We ran MACE-MPA-0 (machine-learned potential) on Mg2SiGeO6 (space group Amm2, no. 38) (2/2 superlattice) and found that its ΔHf is -2.41 eV atom⁻¹.

When Rh2CoPt3 (space group Cmmm) is calculated with SevenNet-l3i5 (machine-learned potential), the ΔHf is -0.05 eV atom⁻¹.

We ran SevenNet-l3i5 (machine-learned potential) on SnAu2Ag2GeO4 (space group P-1, no. 2) (2/2 superlattice) and found that its polycrystalline shear modulus in the Voigt-Reuss-Hill approximation is 17.03 GPa, its Young's modulus (Voigt–Reuss–Hill average) is 46.44 GPa, its Poisson's ratio νH in the Hill approximation is 0.363, its aggregate compressional wave velocity VP is 3.021 km s⁻¹, its polycrystalline shear wave velocity is 1.401 km s⁻¹ and its elastic Debye temperature θD is 184.3 K.

We ran hybrid DFT (HSE06) on AuLa2LiO2TeS (space group Pm, no. 6) (2/2 superlattice) (remark: doubtful: it includes the strain energy of another functional's geometry) and found that its ΔHf is -2.28 eV atom⁻¹.

We ran DFT (r2SCAN) on Ni3PtMn2 (space group P4/mmm, no. 123) and found that its total magnetic moment per atom is 1.64 μB/atom.

When MnVNbZr (space group P4/mmm, no. 123) (1/1 superlattice) is calculated with DFT-LDA (remark: doubtful: it includes the strain energy of another functional's geometry), the ΔHf is 0.06 eV atom⁻¹.

When MgAl2Se4 (space group P-42m) is calculated with SCAN (remark: doubtful), the directionally averaged hole effective mass (harmonic mean) is 0.891 m_0.

We ran PBEsol+SOC on NiCo (space group P4/nmm, no. 129) (2/2 superlattice) and found that its near-Fermi-level density of states (DOS, window half-width ≈ 0.4 eV) is 1.200 states/eV per atom, its max. atomic spin moment ms is 1.600 μB and its largest single-atom μ_orb (magnitude) is 0.070 μB. Experiment gives NiCo (alloy, Fm-3m) an ordered moment of 1.8 μB (for Co, neutron diffuse scattering).

We ran r2SCAN+D3(BJ) on an ultrathin sheet of GaInSe2 and found that its a is 3.876 Å, its mean distance to the closest neighbouring atom is 2.556 Å and its z_max − z_min of the atomic positions is 5.074 Å.

When YbNi2As2 (space group I4/mmm) is calculated with hybrid DFT (HSE06), the calculated bandgap energy is 0.00 eV.

When FeMnNb (space group Imma, no. 74) is calculated with DFT (PBEsol), the ΔHf is -0.20 eV atom⁻¹.

We ran DFT (PBEsol) on Co4Pd (space group Immm) and found that its ρ_calc is 10.02 g/cm³, its mean distance to the closest neighbouring atom is 2.405 Å, its a is 2.547 Å, its lattice constant b is 3.479 Å, its c lattice constant is 12.80 Å and its average distance from Pd to its 12 nearest neighbors is 2.584 Å.

We ran DFT (r2SCAN) on Al2Ni4IrRuC (space group P4mm, no. 99) (1/1 superlattice) and found that its near-Fermi-level density of states (DOS, window half-width ≈ 0.4 eV) is 0.626 states/eV per atom.

When TiTa (space group Pmma, no. 51) (2/2 superlattice) is calculated with MACE-MPA-0 (machine-learned potential), the mean atomic volume is 17.7 A^3/atom.

When Co3PdPt (space group Imm2, no. 44) is calculated with DFT (r2SCAN), the near-Fermi-level density of states (DOS, window half-width ≈ 0.4 eV) is 0.826 states/eV per atom, the spin polarisation of the electronic states near the Fermi level is -66.11 % and the max. atomic spin moment ms is 2.042 μB.

We ran DFT (r2SCAN) on In2Se (space group R-3m, no. 166) and found that its ρ_calc is 6.201 g/cm³, its mean distance to the closest neighbouring atom is 2.930 Å, its a is 4.097 Å, its c lattice constant is 34.11 Å and its average distance from Se to its 6 nearest neighbors is 2.952 Å. As measured, In2Se (phase not stated) has a density of 6.17 g/cm³.